Li2CdSiS4 (Pmn21): calculated and measured properties

Band gap
- calculated, an optimally tuned hybrid with spin-orbit coupling: 4.83 eV
- calculated, HSE06, with r²SCAN's spin-orbit correction: 3.87 eV
- calculated, DD-RSH-CAM with spin-orbit coupling: 4.77 eV
- calculated, HSEsol: 3.86 eV
- calculated, DFT-HSE06: 3.87 eV
- calculated, G0W0 with spin-orbit coupling: 4.56 eV
- calculated, DFT-r2SCAN: 3.23 eV
- calculated, DD-r²SCANH with spin-orbit coupling: 4.77 eV
- calculated, TASK: 4.27 eV
- calculated, r²SCAN+rVV10: 3.24 eV
- lab: 3.76 eV

Density
- calculated, HSEsol: 2.91 g/cm³
- calculated, DFT-r2SCAN: 2.84 g/cm³
- calculated, DFT-HSE06: 2.83 g/cm³
- calculated, r²SCAN+rVV10: 2.88 g/cm³
- lab: 2.88 g/cm³ (orthorhombic, X-ray density)